According to revTPSS, marcasite-type OsP2 (Pnnm) has an average volume per atom of 14.6 Å3/atom. When OsP2 (Pnnm) is measured, the volume is 14.64 Å³/atom (diffraction).